First-principles data

Task: estimate the r2SCAN result for TiMo₂SiC₄ (space group #156).
Answer: formation energy 0.08 eV/atom

Q: What does r2SCAN give for ordered Mg₀.₅Zn₀.₅S₀.₇₅Se₀.₂₅ (space group #156)?
A: The volume is 22.0 Å³/atom.

Task: estimate the r2SCAN result for CuSb2 (space group Pnnm).
Answer: lowest optical phonon at the zone centre (negative if imaginary) 59.90 cm⁻¹

Q: What does rVV10 give for WO2Cl2 (space group Pmc21) (remark: without LO-TO splitting)?
A: The highest zone-center phonon is 951 cm-1.

Q: What does WC give for ScAu₄ (space group #87) (+1.6% uniaxial strain along [110])?
A: The density of states within about 0.2 eV of the Fermi level is 0.283 states/eV per atom.

Q: What does HSE12s give for HfZr2B2 (space group C2/m)?
A: The density of states within about 0.4 eV of the Fermi level is 0.431 states/eV per atom.

Task: estimate the r2SCAN result for ZrAu (space group #129).
Answer: lowest optical phonon at the zone centre (negative if imaginary) 88.33 cm⁻¹

Task: estimate the r2SCAN result for HfWIn4 (space group F-43m).
Answer: volume 20.9 Å³/atom

Task: estimate the PBEsol result for Na₂HfF₆ (sodium hexafluorohafnate(IV)) (space group #162).
Answer: bulk modulus 43 GPa

Task: estimate the r2SCAN+D3(BJ) result for Cd₂SCl₂ (space group #164) (remark: doubtful).
Answer: lattice thermal conductivity along the c axis at 300 K 0.920 W/(m K)

Measurements on Ge (Fd-3m) find a volume of 22.64 Å³/atom (298 K, diffraction).
Q: What does Tersoff (force field) give for 4H-germanium?
A: The volume is 22.6 Å³/atom.

Task: estimate the rigid-ion Morse (force field) result for Sr3MgCo2O6 (space group C2) (remark: not the ground state).
Answer: volume 15.7 Å³/atom

Q: What does HSE06 give for CoNi₂Ga (space group #123)?
A: The magnetic moment is 0.71 μB/atom.

Q: What does vdW-DF-C09 give for LiLaS₂ (space group #160) (remark: doubtful: the cell is unstable against strain in DFT)?
A: The elastic constant C11 is 84.82 GPa, the elastic constant C12 is 27.50 GPa, the elastic constant C13 is 13.58 GPa, the elastic constant C33 is 82.20 GPa and the elastic constant C44 is -22.62 GPa.

Task: estimate the HSE06 result for zinc-blende beryllium monosulfide (space group #216) (+2% biaxial strain in the (110) plane, other dimensions held).
Answer: lowest optical phonon at the zone centre (negative if imaginary) 535.1 cm⁻¹

Q: What does r2SCAN give for Ta₂CuPdAl₂ (space group #12)?
A: The density is 10.88 g/cm³, the mean distance to the nearest neighbour is 2.631 Å, the lattice constant a is 8.598 Å, the lattice constant b is 5.108 Å, the lattice constant c is 4.986 Å and the β of the conventional cell is 125.2 °.

Task: estimate the PBEsol result for BaSiF (space group #166).
Answer: density of states within about 0.2 eV of the Fermi level 0.182 states/eV per atom

Q: What does HISS give for AlAu₃ (space group #221)?
A: The lowest optical phonon at the zone centre (negative if imaginary) is 49.83 cm⁻¹.

Q: What does HSE06 give for HfAu₂Zn (space group #225)?
A: The density of states within about 0.2 eV of the Fermi level is 0.351 states/eV per atom and the mean Fermi velocity is 8.472 10⁵ m/s.

Task: estimate the EAM (force field) result for face-centered cubic gold (+3% biaxial strain in the (111) plane).
Answer: energy relative to the unstrained cell 15.13 meV/atom and mean in-plane stress, positive in tension 4.375 GPa

Task: estimate the mTASK result for ordered Al₀.₇₅In₀.₂₅P₀.₇₅As₀.₂₅ (space group #25).
Answer: computed band gap 2.62 eV

Task: estimate the r2SCAN result for AlBNP (space group #26) (-1.5% biaxial strain in the (100) plane).
Answer: volume 11.3 Å³/atom

Task: estimate the PBEsol result for Ca₄CdCuO₆ (space group #12).
Answer: electron effective mass 1.77 m_e

Q: What does r2SCAN give for KRbAg₂ZrTe₄ (space group #3)?
A: The computed band gap is 1.62 eV.